DFT results

At the LDA level, a neutral Mo_{Ti} center in titanium molybdenum sulfide (TiMoS4) (space group P-6m2, hexagonal) (24-atom supercell, elemental reference states) (remark: doubtful: it includes the strain energy of another functional's geometry) shows a formation energy of 1.43 eV. At the PET-OMat-S+D3(BJ) (machine-learned potential) level, InN (indium(III) nitride) shows a volume of 15.8 Å³ per atom. In the lab, InN (P63mc) shows a volume of 15.39 Å³/atom (diffraction). According to PBE, a neutral Pb vacancy in Ba3HfPb2O9 (space group P4/mmm) (30-atom cell) (remark: doubtful) has a density of states within about 0.4 eV of the Fermi level of 0.590 states/eV per atom. According to PET-OMAD-S (machine-learned potential), the (11-20) surface of CdHgSSe (space group R3m, rhombohedral) (4.3 Å thin film) has a surface energy of 0.23 J/m².